Simulation summary

formula	symmetry	case	method	result	experiment
KSCN (potassium sulfocyanide)	Ima2, orthorhombic	-	DFT-r2SCAN	static dielectric constant 6.9	KSCN (Pbcm): static permittivity = 7.9 (298 K, at 2 MHz)
GaPa	Cmcm, orthorhombic	-	DFT-r2SCAN	net magnetic moment 0.00 μB/atom	-
AlSiTi	Cmcm, orthorhombic	-	DFT-r2SCAN	volume 14.9 Å³/atom	-
C54 titanium digermanide	Fddd, orthorhombic	-	DFT-r2SCAN	logarithmic mean energy of the phonons that couple 20.4 meV; product of λ and the phonons' mean square energy in r2SCAN 167 meV²	-
BaPtSn	P6̄m2, hexagonal	-	DFT-PBEsol	net magnetic moment 0.00 μB/atom	-
BeLiN	P2₁/c, monoclinic	-	DFT-r2SCAN	static dielectric constant 8.8	-
NaPSn	R3m, rhombohedral	-	HSE06+D3	volume 24.2 Å³/atom	-
CoGa₃	P4₂/mnm, tetragonal	-	DFT-r2SCAN	volume 15.3 Å³/atom	volume = 15.33 Å³/atom (diffraction)
Cu₂P₂Th	P3̄m1, trigonal	-	a relaxation time of 10 fs in r2SCAN with spin-orbit coupling	peak power factor with electrons at 600 K for 10 fs 32.6 μW/(cm K²); peak power factor with holes at 600 K for 10 fs 45.7 μW/(cm K²)	-
Br₄CaMg	R3̄m, rhombohedral	-	DD-r2SCANH with spin-orbit coupling	excess of the least direct gap over the band gap by DD-r2SCANH 0.00 eV	-
Ti₃SiC₂ (titanium carbosilicide)	P6₃/mmc, hexagonal	-	time-dependent r2SCAN	main peak of electron energy loss by TDDFT 21.0 eV	-
NbOF3	Fmmm	-	r2SCAN+rVV10	theoretical band gap 3.67 eV	-
Cr₃C₂ (trichromium dicarbide)	Cmcm, orthorhombic	-	DFT-PBEsol	formation energy -0.17 eV/atom	Cr3C2 (orthorhombic, Pnma): formation enthalpy = -87.8 kJ/mol (298 K)
Al₂As₄Ca₃	C2/c, monoclinic	-	r2SCAN+rVV10	mean mass of the heavier carrier 0.93 mₑ	-
CaCu2SiSe4	I222	-	DFT-HSE06	theoretical band gap 0.99 eV	-
MoPtTe	P4/nmm, tetragonal	-	r2SCAN+rVV10	density 11.90 g/cm³; energy above competing phases 389 meV/atom; cohesive energy 4.85 eV/atom; states at Fermi level 0.53 per eV per atom	-
LiSCN (lithium sulfocyanate)	Cmcm, orthorhombic	-	DFT-r2SCAN	electronic permittivity 2.82	-
SrBeSi	P63/mmc	-	r2SCAN+rVV10	density 3.22 g/cm³; energy above competing phases 44 meV/atom; cohesive energy 3.89 eV/atom; states at Fermi level 0.22 per eV per atom	-
B₂KP₂	Pmc2₁, orthorhombic	-	DFT-r2SCAN	net magnetic moment 0.00 μB/atom	-
Bi₃BrI	C2/m, monoclinic	-	r2SCAN+rVV10	volume 37.0 Å³/atom	-
Na₂BeCl₄ (sodium tetrachloroberyllate)	Pc, monoclinic	-	DFT-r2SCAN	volume 23.2 Å³/atom	-
SrMg5Sb4	P-3m1	-	r2SCAN+rVV10, averaged at 300 K	mean hole mass 0.33 mₑ	-
BaFPZn	P4/nmm, tetragonal	temperature: 300	Boltzmann equation in PET-MAD, on a structure that the potential relaxed and DFT didn't	mean lattice thermal conductivity at 300 K by the Boltzmann equation in a learned potential 4.91 W/(m K); lattice thermal conductivity in its best direction at 300 K by the Boltzmann equation in a learned potential 5.63 W/(m K); lattice thermal conductivity in its worst direction at 300 K by the Boltzmann equation in a learned potential 3.47 W/(m K); ratio of the best direction's lattice thermal conductivity to the worst's at 300 K by the Boltzmann equation in a learned potential 1.62; mean lattice thermal conductivity with one isotope of each element at 300 K by the Boltzmann equation in a learned potential 4.97 W/(m K); mean width of the phonons, as a share of their frequency, at 300 K by the Boltzmann equation in a learned potential 2.3 %	-
CaCl₂CsI	I4/mcm, tetragonal	-	r2SCAN+rVV10	net magnetic moment 0.00 μB/atom	-